Ti$_6$Si$_2$As (space group P$\bar{6}$2m, No. 189) by AM05 -> density of states within about 0.2 eV of the Fermi level 0.423 states/eV per atom
silver tin antimonide (Ag$_4$SnSb) (space group P4mm, No. 99) by DFT-r2SCAN -> lattice constant a 4.248 Å, lattice constant c 6.899 Å, density 8.962 g/cm³, mean distance to the nearest neighbour 2.843 Å, mean distance from Ag to its 9 nearest neighbours 2.948 Å
AlB2-type ZrB$_2$, -0.8% uniaxial strain along [1-100] by DFT-PBEsol -> volume 10.0 Å³/atom; vs measured: unstrained ZrB2 (P6/mmm): volume = 10.18 Å³/atom (diffraction)
magnesium cadmium zinc telluride (Mg$_3$Cd$_2$ZnTe$_6$) (space group P3m1, No. 156) by DFT-PBEsol -> hole mass (harmonic mean over directions) 0.315 m_e, shear modulus (Hill average) 13.12 GPa, Young's modulus (Hill average) 35.43 GPa, elastic constant C11 57.60 GPa, elastic constant C12 31.93 GPa
zinc vanadium oxide (Zn$_3$V$_2$O$_8$) (space group P$\bar{1}$, No. 2) by Hartree-Fock (remark: without LO-TO splitting) -> highest zone-center phonon frequency 1033 cm-1
A15 Nb$_3$Sb, at 8 GPa by DFT-r2SCAN -> lattice constant a 5.207 Å, density 9.420 g/cm³, mean distance to the nearest neighbour 2.680 Å, shortest distance from Nb to its first shell of neighbours 2.604 Å, longest distance from Nb to its first shell of neighbours 3.189 Å, change in volume -3.970 %; vs measured: Nb3Sb (A15, Pm-3n) at ambient pressure: a = 5.262 Å; Nb3Sb (β-W, Pm-3n) at ambient pressure: density = 9.126 g/cm³
Ti2Rh (space group I4/mmm), +1% biaxial strain in the (100) plane by AM05 -> lowest optical phonon at the zone centre (negative if imaginary) 174.6 cm⁻¹
RhNiCuSn intermetallic (space group F$\bar{4}$3m, No. 216), on the lattice of RhNiCuGa by DFT (LDA) (remark: doubtful) -> density of states within about 0.2 eV of the Fermi level 0.534 states/eV per atom, largest spin moment on one atom 0.000 μB